First-principles data

Sr3MgAg2 (space group P4/mmm) was studied in r2SCAN, where its crystallographic density Dx equals 4.353 g/cm³, its average nearest-neighbor distance equals 3.417 Å, its unit-cell edge length a equals 3.907 Å, its c lattice constant equals 12.57 Å and its Sr-site bond distance averaged over the first neighbor shell equals 3.599 Å.
Pt2Ta (space group Immm, orthorhombic) (at 3 GPa) was studied in PBEsol, where its V/N equals 15.4 Å^3/atom. In the lab, Pt2Ta (Cmcm) at ambient pressure shows a volume of 15.90 Å³/atom (diffraction).